r2SCAN meta-GGA gives a neutral Cu vacancy (site 1 of 2) in Pd2Cu3 in C2/m (30-atom cell) a density of states N(E) averaged over approximately EF ± 0.4 eV of 0.398 states/eV per atom.
r2SCAN meta-GGA gives substitutional nitrogen on the oxygen site (next to 2 Ta) in strontium tantalum titanium oxide (Sr3Ta2TiO9) in P-3m1 (x_N = 3.7%) a density of states N(E) averaged over approximately EF ± 0.4 eV of 0.217 states/eV per atom.
optPBE-vdW predicts that a neutral Sn-on-In antisite (site 1 of 2) in YIn2SnSe4 in P2/m (32-atom cell) has a density of states N(E) averaged over approximately EF ± 0.4 eV of 0.275 states/eV per atom.
DFT (PBEsol) gives a neutral Au-on-La antisite (site 1 of 3) in La5Rh2Au in Fmmm (32-atom cell) a density of states N(E) averaged over approximately EF ± 0.4 eV of 0.971 states/eV per atom.
HSE06 hybrid DFT predicts that substitutional bismuth on the tellurium site in HfMoS2Te2 in P-6m2 (x_Bi = 12.5%) has a density of states N(E) averaged over approximately EF ± 0.4 eV of 0.346 states/eV per atom.
r2SCAN meta-GGA predicts that substitutional zinc on the nickel site in intermetallic RuCoNi in I4mm (sublattice concentration 1/9) has a density of states N(E) averaged over approximately EF ± 0.4 eV of 1.121 states/eV per atom, a spin polarization P close to the Fermi level of -19.51 %, a total spin moment ms of the cell of 28.17 μB and a largest single-site spin moment (m_max) of 1.998 μB.
TM gives CaFeGe2O6 in C2/c a density of states N(E) averaged over approximately EF ± 0.4 eV of 0.184 states/eV per atom, a spin polarization P close to the Fermi level of -95.48 % and a largest single-site spin moment (m_max) of 3.609 μB. Experiment gives it an ordered moment of 4.4 μB (for Fe, 4 K, neutron powder diffraction).
DFT (PBEsol) predicts that ordered BaSn0.5Ge0.5 in P2_1/m has a density of states N(E) averaged over approximately EF ± 0.4 eV of 0.508 states/eV per atom.
HSE06 hybrid DFT predicts that substitutional gallium on the silicon site in tantalum manganese silicide (TaMn2Si) in Fm-3m (sublattice concentration 1/8) (remark: doubtful: the cells may be in different spin or electronic states, so their differences needn't come from the stated change) has a density of states N(E) averaged over approximately EF ± 0.4 eV of 0.242 states/eV per atom and a largest single-site spin moment (m_max) of 0.817 μB.
r2SCAN meta-GGA predicts that intermetallic BaFeAl3 in Pm-3m has a density of states N(E) averaged over approximately EF ± 0.4 eV of 0.363 states/eV per atom.
HSE06 hybrid DFT predicts that magnesium manganese iridium boride (Mg2MnIr5B2) in P4/mbm (remark: not the ground state) has a density of states N(E) averaged over approximately EF ± 0.4 eV of 0.252 states/eV per atom, a spin polarization P close to the Fermi level of 8.39 % and a largest single-site spin moment (m_max) of 3.921 μB.
TASK gives intermetallic PdNiZn5 in P4/mmm a density of states N(E) averaged over approximately EF ± 0.4 eV of 0.307 states/eV per atom.
r2SCAN meta-GGA predicts that a 2D form of zirconium rhenium selenide (ZrReSe4) has a density of states N(E) averaged over approximately EF ± 0.4 eV of 0.463 states/eV per atom.
r2SCAN meta-GGA predicts that a neutral Al interstitial in Sr3NiAl3Ge2 in P31m (27-atom cell) has a density of states N(E) averaged over approximately EF ± 0.4 eV of 0.279 states/eV per atom.
r2SCAN meta-GGA predicts that intermetallic La2Ag3GaAl4 in P-4m2 has a density of states N(E) averaged over approximately EF ± 0.4 eV of 0.448 states/eV per atom.
MVS gives cobalt rhodium nickel silicide (CoRhNi4Si6) in I4/mmm a density of states N(E) averaged over approximately EF ± 0.4 eV of 0.477 states/eV per atom.
HSE06 hybrid DFT predicts that substitutional copper on the palladium site in intermetallic RuPt6Pd in P4/mmm (sublattice concentration 1/4) has a density of states N(E) averaged over approximately EF ± 0.4 eV of 0.947 states/eV per atom.
rVV10 predicts that AlB2-type HfB2 in P6/mmm has a density of states N(E) averaged over approximately EF ± 0.4 eV of 0.095 states/eV per atom.
r2SCAN meta-GGA predicts that magnesium silver zinc selenide (MgAgZn2Se4) in I-42m has a density of states N(E) averaged over approximately EF ± 0.4 eV of 0.507 states/eV per atom.
r²SCAN+SOC gives substitutional lutetium on the gold site in L12 AuCu3 (sublattice concentration 1/8) a density of states N(E) averaged over approximately EF ± 0.4 eV of 0.297 states/eV per atom.
HSE06 hybrid DFT gives substitutional magnesium on the indium site (next to 2 Ga and 10 In) in intermetallic In6Ga in C2/m (sublattice concentration 1/24) a density of states N(E) averaged over approximately EF ± 0.4 eV of 0.354 states/eV per atom.
DFT-LDA gives a neutral U vacancy in UGa3 in Pm-3m (32-atom cell) a density of states N(E) averaged over approximately EF ± 0.4 eV of 1.347 states/eV per atom, a spin polarization P close to the Fermi level of 3.19 %, a total spin moment ms of the cell of 2.617 μB and a largest single-site spin moment (m_max) of 1.744 μB.
DFT (PBEsol) gives L21 Rh2NiSn a density of states N(E) averaged over approximately EF ± 0.4 eV of 1.232 states/eV per atom, a spin polarization P close to the Fermi level of -44.19 % and a largest single-site spin moment (m_max) of 0.599 μB.
r2SCAN meta-GGA gives Ge substituting for Fe in Fe2O3 in R-3c (1 in 16) (remark: doubtful: the cells may be in different spin or electronic states, so their differences needn't come from the stated change) a density of states N(E) averaged over approximately EF ± 0.4 eV of 0.304 states/eV per atom.
WC predicts that B2 CoSi has a density of states N(E) averaged over approximately EF ± 0.4 eV of 0.692 states/eV per atom, a spin polarization P close to the Fermi level of -37.15 % and a largest single-site spin moment (m_max) of 0.486 μB.
DFT (PBEsol) predicts that substitutional tantalum on the osmium site in zinc osmium fluoride (ZnOsF6) in R-3 (sublattice concentration 1/4) has a density of states N(E) averaged over approximately EF ± 0.4 eV of 0.386 states/eV per atom, a spin polarization P close to the Fermi level of -92.47 %, a total spin moment ms of the cell of 5 μB and a largest single-site spin moment (m_max) of 0.973 μB.
vdW-DF3-opt2 gives a neutral vacant lanthanum site in lanthanum rhodium silver antimonide (La2Rh4AgSb3) in P-4m2 (supercell size: 30 atoms) a density of states N(E) averaged over approximately EF ± 0.4 eV of 0.659 states/eV per atom.
mBEEF gives substitutional zinc on the germanium site (site 1 of 2) in titanium germanide (Ti2Ge) in P31m (sublattice concentration 1/9) a density of states N(E) averaged over approximately EF ± 0.4 eV of 0.770 states/eV per atom.
rMS-RPBEl predicts that a neutral lanthanum-on-magnesium antisite (site 2 of 2) in intermetallic Mg2La in P6_3/mmc (supercell size: 36 atoms) has a density of states N(E) averaged over approximately EF ± 0.4 eV of 1.059 states/eV per atom.
r2SCAN meta-GGA predicts that Hf substituting for Nb in Heusler NbNi2Ga in Fm-3m (1 in 8) has a density of states N(E) averaged over approximately EF ± 0.4 eV of 0.626 states/eV per atom.
MS-B86bl predicts that calcium hafnium sulfide (CaHf4S8) in R-3m has a density of states N(E) averaged over approximately EF ± 0.4 eV of 0.318 states/eV per atom.
r²SCAN+SOC predicts that Y2Ge in P31m has a density of states N(E) averaged over approximately EF ± 0.4 eV of 1.089 states/eV per atom.